Simulation summary

At the HSE06 level, Sn2Si3Ge3 in Pm, No. 6 shows a V/N of 24.6 Å³ per atom.

According to PET-OMat-S (machine-learned potential), Ga2PdCaGe in I4mm, No. 107 has a V/N of 19.8 Å³ per atom.

According to PET-OMat-S (machine-learned potential), Ca2RhCuN in P4/mmm has a V/N of 18.8 Å³ per atom.

According to SevenNet-0 (machine-learned potential), Ti2CSb in P63/mmc, No. 194 has a V/N of 15.3 Å³ per atom.

At the HISS level, A15 V3Ge in Pm-3n, No. 223 (+2.4% [110] uniaxial strain) shows a V/N of 13.0 Å³ per atom. Measurements on unstrained V3Ge (Pm-3n) find a volume of 13.65 Å³/atom (diffraction).

According to mBEEF, YLi2O6I in R-3, No. 148 (P = 4 GPa) has a V/N of 11.2 Å³ per atom.

According to SevenNet-0 (machine-learned potential), Mg5Se2Te3 in I-4m2, No. 119 (-0.8% [001] uniaxial strain) has a V/N of 31.2 Å³ per atom.

According to PET-MAD-S 1.6 (machine-learned potential), SnCdCu2SeSTe2 in Cm, No. 8 has a V/N of 26.4 Å³ per atom.